Simulation summary

## strontium silicide (SrSi<sub>2</sub>) [No. 164]
GGA-PBEsol results
bulk modulus: 59 GPa
observed: SrSi2 (SrSi2 type, P4332): bulk modulus 50.3 GPa

## YFeNiPt3 [P-6m2]
SevenNet-0 (machine-learned potential) results
bulk modulus: 149 GPa

## magnesium cadmium zinc oxide (Mg<sub>2</sub>CdZn<sub>3</sub>O<sub>6</sub>) [No. 146]
r2SCAN meta-GGA results
bulk modulus: 131 GPa

## Ba2ZrTiO6 [P4/mmm]
r2SCAN meta-GGA results
bulk modulus: 173 GPa

## Al<sub>5</sub>As<sub>4</sub>Sb [No. 160]
PET-OMAD-S (machine-learned potential) results
bulk modulus: 62 GPa

## CdZn2In2O6 [R3m]
MACE-MPA-0+D3(BJ) (machine-learned potential) results
bulk modulus: 130 GPa

## titanium tantalum sulfide (TiTaS<sub>2</sub>) [No. 44]
PET-MAD-S 1.6 (machine-learned potential) results
bulk modulus: 157 GPa

## Ge<sub>2</sub>N<sub>2</sub>O [No. 36]
GGA-PBEsol results
bulk modulus: 78 GPa

## intermetallic CoCu [No. 187]
PET-OMat-S (machine-learned potential) results
bulk modulus: 171 GPa

## intermetallic TaMo<sub>2</sub> [No. 63]
GGA-PBEsol results
bulk modulus: 260 GPa

## Ge<sub>4</sub>Hf<sub>3</sub>Si<sub>4</sub>V [No. 21]
SevenNet-0 (machine-learned potential) results
bulk modulus: 140 GPa

## intermetallic FePtPd<sub>2</sub>Ni<sub>2</sub> [No. 5]
MACE-MPA-0 (machine-learned potential) results
bulk modulus: 190 GPa

## Al<sub>4</sub>AsPS<sub>3</sub> [No. 187]
GGA-PBE results
bulk modulus: 75 GPa

## LaNi2SiGe [I4mm]
SevenNet-0 (machine-learned potential) results
bulk modulus: 113 GPa

## SnTiO4 [Pmmm]
MACE-MPA-0 (machine-learned potential) results
bulk modulus: 188 GPa

## ScIn2Al2N5 [R3m]
SevenNet-0+D3(BJ) (machine-learned potential) results
bulk modulus: 162 GPa

## vanadium tungsten nitride (VWN<sub>2</sub>) [No. 25]
GGA-PBE results
bulk modulus: 348 GPa

## Ag
r2SCAN meta-GGA results
bulk modulus: 104 GPa
observed: bulk modulus 105 GPa (adiabatic)

## B2 AlNi [No. 221]
PET-OMat-S (machine-learned potential) results
bulk modulus: 158 GPa
observed: bulk modulus 158 GPa

## As<sub>2</sub>Ga<sub>4</sub>PSb [No. 111]
PET-OMat-S (machine-learned potential) results
bulk modulus: 57 GPa

## intermetallic Ru<sub>2</sub>PtNi [No. 156]
GGA-PBEsol results
bulk modulus: 294 GPa

## CaPbMg4S6O24 [P-3]
SevenNet-l3i5 (machine-learned potential) results
bulk modulus: 43 GPa

## cesium potassium fluoride (CsK<sub>3</sub>F<sub>4</sub>) [No. 221]
PET-MAD-S 1.6 (machine-learned potential) results
bulk modulus: 33 GPa

## Co3PdAg5Sn3 [P3m1]
MACE-MPA-0 (machine-learned potential) results
bulk modulus: 93 GPa

## cobalt ruthenium silicide (Co<sub>3</sub>RuSi<sub>8</sub>) [No. 221]
GGA-PBEsol results
bulk modulus: 193 GPa

## AlAsGa<sub>2</sub>Sb<sub>2</sub> [No. 44]
PET-OMat-S+D3(BJ) (machine-learned potential) results
bulk modulus: 56 GPa

## zinc-blende CSi
GGA-PBE results
bulk modulus: 214 GPa
observed: bulk modulus 225 GPa (cubic)

## magnesium zinc oxide (Mg<sub>4</sub>ZnO<sub>5</sub>) [No. 12]
rigid-ion Morse (force field) results
bulk modulus: 172 GPa

## CsTlSnF6 [P3m1]
GGA-PBE results
bulk modulus: 9 GPa

## B1 OZn
DFT-LDA results
bulk modulus: 222 GPa
observed: bulk modulus 191 GPa (powder, 300 K, X-ray P-V-T Birch-Murnaghan fit)

## MoSeTe [No. 31]
rVV10 results
bulk modulus: 41 GPa

## HfTiGe2Si2 [C2]
MACE-MPA-0 (machine-learned potential) results
bulk modulus: 140 GPa